Computed values

Within r2SCAN meta-GGA, wolframite WNiO4 (ε_biax = -2% in the (010) plane) is found to have a mean atomic volume of 10.4 Å3/atom. When unstrained WNiO4 (P2/c) is measured, the volume is 10.65 Å³/atom (diffraction).

Ga2Cd3Sr (P6/mmm) was studied in AM05, where its mean atomic volume equals 22.9 Å3/atom.